Computed values

[PBE+D3(BJ)] tetragonal Cu1 Mg1 O2 (P4/mmm, tetragonal): crystal density = 4.966 g/cm³, average nearest-neighbour interatomic distance = 1.997 Å, a-axis length = 3.756 Å, c-axis lattice parameter = 2.840 Å, average Cu-site bond length (4 nearest neighbors) = 1.878 Å
[SevenNet-0 (machine-learned potential)] trigonal Ge1 Nb2 O6 (P-3m1, trigonal): Voigt–Reuss–Hill shear modulus = 79.66 GPa, Hill Young's modulus E_H = 205.3 GPa, elastic constant C11 = 271.9 GPa, elastic constant C12 = 112.9 GPa, elastic constant C13 = 115.2 GPa, elastic constant C33 = 232.3 GPa
[DFT (LDA)] 2H-zinc selenide, under an applied pressure of 2 GPa: harmonic average of the effective mass of holes over crystal directions = 0.283 m_0 [measured: ZnSe (zincblende, F-43m) at ambient pressure: hole mass 0.6 m_e (300 K)]
[DFT (r2SCAN)] trigonal Ge1 Si2 Sn1 (P31m, trigonal), (0001) biaxial strain, ε = -3%: strain energy E_s = 26.14 meV/atom, average in-plane stress (tensile positive) = -6.099 GPa
[DFT (r2SCAN)] sodium chloride: cell volume per atom = 21.7 Å^3/atom [measured: volume 22.43 Å³/atom (298 K, diffraction)]
[DFT (PBEsol)] tetragonal Cd1 O2 Zn1 (P-4m2, tetragonal): formation enthalpy = -1.21 eV per atom
[PBEsol+SOC] cubic Lu1 Os1 Y1 Zn1 (F-43m, cubic): electronic density of states near the Fermi level (within about 0.2 eV) = 0.531 states/eV per atom, ⟨v_F⟩ = 5.033 10⁵ m/s
[DFT (PBEsol)] half-Heusler MgCuBi (F-43m, cubic): electronic density of states near the Fermi level (within about 0.2 eV) = 0.188 states/eV per atom, ⟨v_F⟩ = 8.050 10⁵ m/s, direction-averaged Drude plasma frequency = 3.863 eV, orientation-averaged ρλ product = 27.09 10⁻¹⁶ Ω m²
[PBE0@PBE] monoclinic aluminum sulfide (Cc, monoclinic): calculated E_g (direct) = 4.782 eV [measured: Al2S3 (P61): band gap 4.1 eV]
[GFN1-xTB (tight binding)] orthorhombic B5 Ga1 N3 P3 (Amm2, orthorhombic), under an applied pressure of 1.5 GPa: cell volume per atom = 13.1 Å^3/atom
[DFT (PBE)] PbZrO2Se (P4mm), +2% biaxial strain in the (100) plane: cell volume per atom = 20.5 Å^3/atom
[DFT (PBE)] Mg6ZnS7 (R-3m): harmonic average of the effective mass of holes over crystal directions = 0.928 m_0
[PET-OMat-S (machine-learned potential)] WTiO4 (Cmmm), +1% biaxial strain in the (010) plane (remark: doubtful: it relaxed to a cell whose proportions differ from the given one's by over 8%): strain energy E_s = 3.461 meV/atom, average in-plane stress (tensile positive) = 4.597 GPa
[DFT (PBE)] trigonal rubidium hexafluorohafnate (P-3m1, trigonal): ε_∞ (isotropic average) = 2.119, orientationally averaged refractive index in the long-wavelength limit = 1.456, birefringence (n_e − n_o) = -0.015, softest optical mode frequency at q = 0 (negative if unstable) = -32.87 cm^-1
[DFT (PBEsol)] LiZnPO4 (I-4): calculated E_gap = 4.22 eV
[PET-OMAD-S (machine-learned potential)] Mg3Hg2ZnTe6 (P3m1): cell volume per atom = 32.9 Å^3/atom
[DFT (PBE)] rhombohedral lithium bismuthate (R-3, rhombohedral) (remark: doubtful): ε_∞ (isotropic average) = 5.067, orientationally averaged refractive index in the long-wavelength limit = 2.251
[DFT (PBE)] trigonal Al1 Ga1 N2 (P3m1, trigonal), +3.6% [1-100] uniaxial strain: cell volume per atom = 11.4 Å^3/atom
[DFT (PBE)] orthorhombic Co1 Lu1 Ni4 Pb1 (Pnma, orthorhombic): highest spin moment of any atom = 1.380 Bohr magnetons
[DFT (PBEsol)] orthorhombic Cl1 H2 Na1 O1 (Cmcm, orthorhombic): crystal density = 1.848 g/cm³, average nearest-neighbour interatomic distance = 1.490 Å, a-axis length = 7.944 Å, unit cell dimension b = 8.367 Å, c-axis lattice parameter = 8.267 Å, average Na-site bond length (2 nearest neighbors) = 2.347 Å
[DFT (PBEsol)] monoclinic Al1 N3 Sc2 (C2/m, monoclinic), -3% [100] uniaxial strain: a-axis length = 15.47 Å, unit cell dimension b = 3.084 Å, c-axis lattice parameter = 5.382 Å, crystal density = 4.333 g/cm³, average nearest-neighbour interatomic distance = 2.116 Å, shortest N–X distance (X in the first shell) = 2.066 Å
[GFN1-xTB (tight binding)] GeSi5C5Sn (P3m1), +1% biaxial strain in the (0001) plane, other dimensions held: electronic density of states near the Fermi level (within about 0.4 eV) = 0.069 states/eV per atom, strain energy E_s = 3.280 meV/atom, average in-plane stress (tensile positive) = 3.885 GPa
[DFT (PBEsol)] tetragonal Ge1 O4 Sn1 (P-421m, tetragonal): calculated E_g (direct) = 0.980 eV
[DFT (r2SCAN)] trigonal tantalum carbide (P3m1, trigonal), under an applied pressure of 2 GPa: electronic density of states near the Fermi level (within about 0.4 eV) = 0.372 states/eV per atom